Computed values

According to revPBE, Tl2Te3 in No. 9 has a mean atomic volume of 40.4 Å³ per atom. When Tl2Te3 (Cc) is measured, the volume is 32.91 Å³/atom (diffraction).
According to HSEsol, Ba3GeS5 in No. 62 has a mean atomic volume of 26.8 Å³ per atom. As measured, it has a volume of 27.49 Å³/atom (296 K, diffraction).
At the BLYP level, alpha-Ta2C shows a mean atomic volume of 14.4 Å³ per atom. As measured, it has a volume of 13.77 Å³/atom (293 K, diffraction).
At the RPBE level, Cr3C2 in Pnma shows a mean atomic volume of 8.9 Å³ per atom. Experimentally, Cr3C2 (Pnma) has a volume of 8.98 Å³/atom (diffraction).
At the PBE level, BaV6O11 in No. 194 shows a mean atomic volume of 10.9 Å³ per atom.
According to PET-MAD (a learned potential that was trained on r²SCAN), at its own relaxed structure and not DFT's, α-AlH3 has a mean atomic volume of 8.5 Å³ per atom. Measurements on AlH3 (Pnnm) find a volume of 9.52 Å³/atom (293 K, diffraction).
At the PET-OMATPES (a learned potential that was trained on r²SCAN), at its own relaxed structure and not DFT's level, tetragonal Ni3P shows a mean atomic volume of 10.6 Å³ per atom. In the lab, it shows a volume of 10.98 Å³/atom (diffraction).
According to LAK, NaAlGe in P4/nmm has a mean atomic volume of 21.2 Å³ per atom. Experiment gives NaAlGe (P4/nmm) a volume of 21.46 Å³/atom (diffraction).
According to r2SCAN, orthorhombic perovskite LaInO3 has a mean atomic volume of 14.1 Å³ per atom. Experimentally, it has a volume of 13.97 Å³/atom (295 K, diffraction).
At the r²SCAN+rVV10 level, FeSi-type PtAl shows a mean atomic volume of 14.4 Å³ per atom.
At the rVV10 level, D023 ZrAl3 shows a mean atomic volume of 17.5 Å³ per atom. Measurements on it find a volume of 17.34 Å³/atom (diffraction).
At the PBEsol level, Na2In2GeS6 in No. 9 shows a mean atomic volume of 25.3 Å³ per atom. Experiment gives it a volume of 25.07 Å³/atom (293 K, diffraction).